Simulation summary

AlNb (Pnma) / HSE12s / calculated bandgap energy 0.00 eV
Cu4InNi (P6/mmm) / GGA-PBEsol / average volume per atom 12.7 Å³/atom
GeTi2Zn (I4/mmm) / r²SCAN / average volume per atom 15.2 Å³/atom
MgO8P2Sn (C2/m), -1.5% equibiaxial strain in (100) / r²SCAN / lowest zone-center optical phonon frequency (negative if imaginary) 163.1 cm-1 / ⟨ε_∞⟩ 2.894 / long-wavelength index of refraction (isotropic average) 1.701
Ag6AsPS8 (Pm) / CHGNet 0.3.0 (machine-learned potential) (remark: without LO-TO splitting) / top zone-centre optical mode 377 cm-1
BaPdZn2 (R3m) / r²SCAN / near-Fermi-level density of states (DOS, window half-width ≈ 0.2 eV) 0.556 states/eV per atom / mean Fermi velocity ⟨v_F⟩ 5.418 10⁵ m/s / isotropically averaged Drude plasma energy 5.030 eV / in-plane Drude plasma frequency 5.703 eV / intraband plasma frequency ω_p (E ∥ c) 3.292 eV / ρ × λ (directional average) 13.66 10⁻¹⁶ Ω m²
CuMn (P4/mmm), in the MnPd lattice / HISS / net magnetic moment μ 0.00 μB per atom
ordered Cd0.2Zn0.8Se0.8Te0.2 (R3m), at p = 0.5 GPa / CHGNet 0.3.0 (machine-learned potential) / average volume per atom 25.5 Å³/atom
ordered SrCuP0.5As0.5 (P-6m2) / r²SCAN (remark: without LO-TO splitting) / top zone-centre optical mode 234 cm-1
YCr2Ga2C (P4/mmm) / PET-OMat-S (machine-learned potential) (remark: without LO-TO splitting) / top zone-centre optical mode 606 cm-1
ordered MgSe0.4Te0.6 (R3m) / HISS / calculated direct band gap 3.028 eV / hole eff. mass (directional harmonic avg.) 0.556 m₀
Ba2Rh2Zn (R-3m), -2.4% equibiaxial strain in (0001) / r²SCAN / a-axis length 4.404 Å / lattice parameter c 28.82 Å / theoretical density 5.618 g/cc / nearest-neighbor distance averaged over all atoms 2.698 Å / minimum distance from Rh to its nearest neighbors 2.570 Å / distance from rhodium to the furthest atom in its first coordination sphere 2.891 Å
ordered Mg0.25Cd0.5Zn0.25S (Pmm2) / r²SCAN / hole eff. mass (directional harmonic avg.) 0.464 m₀
AuSnSb (P3m1) / HSE06 / average volume per atom 24.9 Å³/atom
AlIn2N5Y2 (R-3m) / HSE06 / average volume per atom 12.4 Å³/atom
NbRbTe2 (P-6m2) / WC+SOC / calculated direct band gap 0.587 eV
PbTe3 (P4/mmm) / WC (remark: doubtful: the k-mesh, or the interpolation on it, may be too coarse) / near-Fermi-level density of states (DOS, window half-width ≈ 0.2 eV) 0.431 states/eV per atom / mean Fermi velocity ⟨v_F⟩ 10.75 10⁵ m/s
CuTaTi (P4/nmm), at p = 6 GPa / r²SCAN (remark: without LO-TO splitting) / top zone-centre optical mode 274 cm-1
GeK3Se3 (C2/m) / HSE06 / calculated direct band gap 2.858 eV
CaF6Mn (R-3) / r²SCAN+rVV10 (remark: doubtful: it relaxed to a cell whose proportions differ from the given one's by over 8%) / average volume per atom 13.0 Å³/atom
O4Pb3Sr (Cmmm) / optB88-vdW / modulus of rigidity (Hill average) 47.71 GPa / Young's modulus E in the Hill approximation 122.8 GPa / maximum phonon frequency at Γ (simulation cell) 397.6 cm-1 / Voigt-Reuss-Hill Poisson ratio ν_VRH 0.286 / aggregate compressional wave velocity V_P 4.223 km/s / S-wave velocity of the polycrystalline material 2.311 km/s
InO8W2Y (P-3m1) / PET-MAD-S 1.6 (machine-learned potential) (remark: without LO-TO splitting) / top zone-centre optical mode 977 cm-1
BaSrAl4O8 (P-31m) / GGA-PBEsol / hole eff. mass (directional harmonic avg.) 2.165 m₀ / modulus of rigidity (Hill average) 50.00 GPa / Young's modulus E in the Hill approximation 129.0 GPa / elastic stiffness constant C11 189.9 GPa / elastic stiffness constant C12 92.10 GPa
AgGaS2 (C2/m) / PET-MAD-S 1.6+D3(BJ) (machine-learned potential) / average volume per atom 20.1 Å³/atom; vs experiment: AgGaS2 (I-42d): volume 21.30 Å³/atom (diffraction)